## wurtzite AgBr (P63mc)
DFT-LDA results
cell volume per atom: 27.6 Å3/atom
lab value: AgBr (Fm-3m): volume = 24.07 Å³/atom (diffraction)

## TiGeSi2O8 (Immm), (100) in-plane biaxial strain of +1%
GGA-PBEsol results
direction-averaged hole mass mh (harmonic mean): 1.569 m₀
total energy per atom referenced to zero strain: 2.245 meV atom⁻¹
mean in-plane normal stress in the tension-positive convention: 4.078 GPa

## thortveitite (Sc2Si2O7) (C2/m), +1% biaxial strain in the (001) plane
GGA-PBEsol results
total energy per atom referenced to zero strain: 1.488 meV atom⁻¹
mean in-plane normal stress in the tension-positive convention: 2.292 GPa

## manganese zirconium oxide MnZrO3 (R3c)
MACE-MPA-0 (machine-learned potential) results
remark: not the ground state
arithmetic mean of the Voigt and Reuss shear moduli: 57.62 GPa
Hill-averaged Young's modulus: 154.5 GPa
elastic stiffness coefficient c11: 259.6 GPa
elastic stiffness coefficient c12: 141.4 GPa
elastic stiffness coefficient c13: 113.4 GPa
elastic stiffness coefficient c33: 215.0 GPa

## Ge5Si9 (Cm)
revTPSS results
CBM effective mass: 0.25 m₀

## Cu3Zn2 intermetallic (R-3m)
GGA-PBEsol results
remark: without LO-TO splitting
highest optical phonon frequency at Γ: 267 cm-1

## lead zirconium titanium oxide Pb2ZrTiO6 (Pmm2), (001) in-plane biaxial strain of +1%
MACE-MPA-0 (machine-learned potential) results
total energy per atom referenced to zero strain: 0.550 meV atom⁻¹
mean in-plane normal stress in the tension-positive convention: 0.519 GPa

## molybdenum tin sulfide MoSnS4 (P-3m1)
rev-vdW-DF2 results
lowest ω_opt(Γ) (< 0 if imaginary): 34.33 cm-1

## Mo2S3Te, sheet, +1.5% in-plane biaxial strain
GLLB-SC results
theoretical minimum direct band gap: 1.758 eV

## Co3PdSi4 (R3)
GFN1-xTB (tight binding) results
cell volume per atom: 12.3 Å3/atom

## vanadium oxide VO (I4/mmm)
GGA-PBE results
cell parameter a: 3.023 Å
c-axis length: 4.259 Å
density: 5.711 g/cc
avg. NN distance rNN: 2.129 Å
shortest O nearest-neighbour distance: 2.129 Å
maximum first-shell bond length around oxygen: 2.138 Å
lab value: VO (cubic, defect NaCl type, Fm-3m): density = 5.76 g/cm³

## In3GaSe3S (P3m1)
PBE+D3(BJ) results
cell volume per atom: 27.3 Å3/atom

## hafnium titanium oxide HfTi3O8 (Cm)
GFN1-xTB (tight binding) results
remark: doubtful
direction-averaged hole mass mh (harmonic mean): 3.758 m₀

## KSrCO3F (P-6m2), (11-20) in-plane biaxial strain of +2%
PBE0@PBE results
theoretical minimum direct band gap: 6.506 eV
lab value: unstrained KSrCO3F (P-6m2): optical gap = 6.36 eV (single crystal, UV transmission cut-off wavelength)

## europium cadmium zinc phosphide EuCdZnP2 (P3m1)
GGA-PBEsol results
E_f: -0.66 eV atom⁻¹

## magnesium cadmium zinc oxide Mg2CdZnO4 (P4mm)
SevenNet-l3i5 (machine-learned potential) results
elastic stiffness coefficient c44: 58.38 GPa